DFT results

## niobium phosphide (NbP) (P6̄m2), under biaxial strain of +1.5% in the (0001) plane
MS2 results
density of states within about 0.2 eV of the Fermi level: 0.244 states/eV per atom
mean Fermi velocity: 3.411 10⁵ m/s

## HfTi3Si4 (Pmmm), at 2.5 GPa
GGA-PBEsol results
density of states within about 0.2 eV of the Fermi level: 0.498 states/eV per atom

## ReAsF (P-6m2), at 1.5 GPa
r²SCAN+rVV10 results
density of states within about 0.2 eV of the Fermi level: 0.649 states/eV per atom

## SnPbGe₂ (tin lead germanide) (Pmm2), [010], [100] shear strain component = +1.5%
GGA-PBEsol results
density of states within about 0.2 eV of the Fermi level: 0.193 states/eV per atom
mean Fermi velocity: 5.670 10⁵ m/s
energy relative to the unstrained cell: 0.316 meV/atom
shear stress: 0.222 GPa

## osbornite (titanium nitride)
GGA-PBE results
density of states within about 0.2 eV of the Fermi level: 0.426 states/eV per atom
mean Fermi velocity: 7.008 10⁵ m/s
shear modulus (Hill average): 186.0 GPa
Young's modulus (Hill average): 456.7 GPa
elastic constant C11: 581.6 GPa
elastic constant C12: 128.6 GPa
experimental value: shear modulus 173 GPa (Brillouin scattering), Young's modulus 350 GPa, C11 625 GPa (cubic), C12 171 GPa (cubic)

## LaGdCuO₄ (lanthanum gadolinium copper oxide) (I4mm), under biaxial strain of -1.5% in the (001) plane
GGA-PBE results
remark: doubtful
density of states within about 0.2 eV of the Fermi level: 0.107 states/eV per atom
spin polarisation near the Fermi level: 6.50 %

## Sn2Cd2SeTe3 (Pmm2)
r²SCAN results
density of states within about 0.2 eV of the Fermi level: 0.170 states/eV per atom

## In₃GaSe₄ (indium gallium selenide) (Cmmm)
WC results
density of states within about 0.2 eV of the Fermi level: 0.383 states/eV per atom

## Cd₂InSbO₂ (I4/mmm), at p = 7.5 GPa
GGA-PBE results
density of states within about 0.2 eV of the Fermi level: 0.105 states/eV per atom

## Fe3NiB4 (Imm2)
r²SCAN results
density of states within about 0.2 eV of the Fermi level: 0.456 states/eV per atom
spin polarisation near the Fermi level: -0.44 %
largest spin moment on one atom: 2.096 μB

## BaCaNb2O6 (P4/mmm)
r²SCAN results
density of states within about 0.2 eV of the Fermi level: 0.242 states/eV per atom

## TiAl₃O₆ (titanium aluminum oxide) (R3), under biaxial strain of +1.5% in the (0001) plane
rev-vdW-DF2 results
density of states within about 0.2 eV of the Fermi level: 0.489 states/eV per atom
spin polarisation near the Fermi level: 100 %
largest spin moment on one atom: 0.868 μB
energy relative to the unstrained cell: 6.021 meV/atom
mean in-plane stress, positive in tension: 7.140 GPa

## Lu6ZnInC2 (P4/mmm), +2.25% shear strain between [001] and [110]
PBE+D4 results
density of states within about 0.2 eV of the Fermi level: 0.679 states/eV per atom

## K₂BiNbO₆ (potassium bismuth niobium oxide) (P4/mmm), at the lattice parameters of K₂TaNbO₆
GGA-PBEsol results
remark: doubtful
density of states within about 0.2 eV of the Fermi level: 0.059 states/eV per atom

## CuZr (Cm), +2% biaxial strain in the (100) plane, other dimensions held
GGA-PBE results
density of states within about 0.2 eV of the Fermi level: 1.085 states/eV per atom

## SrTaP₂Cl (Ima2), under biaxial strain of +3.6% in the (001) plane
GGA-PBEsol results
remark: doubtful
density of states within about 0.2 eV of the Fermi level: 0.082 states/eV per atom

## double perovskite Ba₂CoMoO₆, at p = 4.5 GPa
PBE+U results
density of states within about 0.2 eV of the Fermi level: 0.456 states/eV per atom
spin polarisation near the Fermi level: -100 %
largest spin moment on one atom: 2.723 μB
experimental value: Ba2CoMoO6 (Fm-3m) at ambient pressure: ordered moment 2 μB (for Co, 4 K, neutron diffraction)

## K2Br3 (R-3c)
GGA-PBEsol results
density of states within about 0.2 eV of the Fermi level: 1.014 states/eV per atom

## TiWCN (Pmm2)
GGA-PBEsol results
density of states within about 0.2 eV of the Fermi level: 0.645 states/eV per atom
mean Fermi velocity: 2.510 10⁵ m/s

## Pt₆TiSi₂ (platinum titanium silicide) (P6̄), under biaxial strain of -1% in the (0001) plane
r²SCAN results
density of states within about 0.2 eV of the Fermi level: 0.203 states/eV per atom
energy relative to the unstrained cell: 1.881 meV/atom
mean in-plane stress, positive in tension: -2.131 GPa

## boron arsenide (BAs) (P6₃/mmc)
GGA-PBEsol results
density of states within about 0.2 eV of the Fermi level: 0.315 states/eV per atom
mean Fermi velocity: 11.10 10⁵ m/s

## SnNbO₃ (tin niobium oxide) (Pm3̄m)
LAK results
density of states within about 0.2 eV of the Fermi level: 0.398 states/eV per atom

## Ga₃NSb₂ (Immm), at the lattice parameters of In₃NSb₂
DFT-LDA results
density of states within about 0.2 eV of the Fermi level: 0.357 states/eV per atom

## δ′-niobium nitride (P6₃/mmc)
GGA-PBEsol results
density of states within about 0.2 eV of the Fermi level: 0.315 states/eV per atom

## intermetallic In₂Al₅ (C2/m), under biaxial strain of -0.5% in the (100) plane
DFT-LDA results
density of states within about 0.2 eV of the Fermi level: 0.403 states/eV per atom
energy relative to the unstrained cell: 0.223 meV/atom
mean in-plane stress, positive in tension: -0.259 GPa

## Li2InPb (Fm-3m)
r²SCAN results
remark: doubtful
density of states within about 0.2 eV of the Fermi level: 0.297 states/eV per atom
mean Fermi velocity: 12.37 10⁵ m/s

## 3C-barium ruthenate
r²SCAN results
remark: doubtful
density of states within about 0.2 eV of the Fermi level: 0.246 states/eV per atom
largest spin moment on one atom: 1.578 μB

## intermetallic Ir₅Ni (P6̄m2)
GGA-PBE results
density of states within about 0.2 eV of the Fermi level: 1.347 states/eV per atom

## Mg3Ag4In (R-3m), +0.5% biaxial strain in the (0001) plane
GGA-PBEsol results
density of states within about 0.2 eV of the Fermi level: 0.251 states/eV per atom
energy relative to the unstrained cell: 0.472 meV/atom
mean in-plane stress, positive in tension: 0.853 GPa

## zirconium nitride (ZrN) (P6̄m2)
optB86b-vdW results
density of states within about 0.2 eV of the Fermi level: 0.762 states/eV per atom
mean Fermi velocity: 3.118 10⁵ m/s
energy relative to the rocksalt structure: 391.1 meV/atom

## Sn₅Si₃ (tin silicide) (P3m1), under biaxial strain of +1.5% in the (0001) plane
GGA-PBEsol results
density of states within about 0.2 eV of the Fermi level: 0.142 states/eV per atom
energy relative to the unstrained cell: 3.506 meV/atom
mean in-plane stress, positive in tension: 1.404 GPa

## CsCl-type MgAg
GGA-PBEsol results
density of states within about 0.2 eV of the Fermi level: 0.285 states/eV per atom
mean Fermi velocity: 12.86 10⁵ m/s